{"formula": "strontium thioaluminate", "sg": "Cccm, orthorhombic", "xc": "an estimate of Ce³⁺'s light (PBEsol ΔSCF and a learned potential's force constants)", "estimated Stokes shift for trivalent cerium [eV]": 0.17, "estimated bandwidth of each component of the Ce³⁺ emission doublet at room temperature [meV]": 161}
{"formula": "Al36Ga12N48 containing selenium as an impurity", "xc": "VASP (PBEsol, Makov-Payne)", "depth of the thermodynamic transition level ε(+/−) [eV]": -0.519, "effective correlation energy U_eff [eV]": 1.14}
{"formula": "ZrRhSi", "sg": "Pnma", "case": "(101) surface", "xc": "PET-MAD, on a structure that it relaxed and DFT didn't", "COOH adsorption energy from relaxation with a machine-learned potential [eV]": -3.19, "HCOO adsorption energy from relaxation with a machine-learned potential [eV]": -4.04, "difference in adsorption energies (COOH minus HCOO) from geometry optimisation with a machine-learning potential [eV]": 0.86}
{"formula": "θ-TaN", "sg": "P-6m2", "case": "neutral N vacancy", "xc": "r2SCAN", "vacancy-induced change in total magnetic moment [μB]": 0.00}
{"formula": "SnO containing 10^18.8 Na atoms/cm³, grown at 500 °C and anion richness 1 (0 = anion-poor, 1 = anion-rich)", "xc": "Our DFT code (r2SCAN)", "log10 of the free hole concentration p in cm⁻³": 19.38, "acceptor ionization energy [eV]": 0.0606, "log₁₀(solubility/cm⁻³)": 19.75, "solute supersaturation Δμ [eV]": -0.213}
{"formula": "−1.2%-strained AlGaIn2Sb4", "xc": "VASP (mBJ)", "bimolecular radiative recombination coefficient B [10⁻¹⁰ cm³/s]": 0.906, "log₁₀ Cn (direct Auger) [cm⁶/s]": -29.80, "energy of the lowest X or L valley above the Γ valley [eV]": -0.0431}
{"formula": "Lu2NiPdAl4", "sg": "Amm2, orthorhombic", "case": "NSP calculation", "xc": "r2SCAN", "formation energy [eV/atom]": -0.7}
{"formula": "Ni4Ga5Sn", "sg": "P3m1", "xc": "r2SCAN", "formation energy [eV/atom]": -0.4}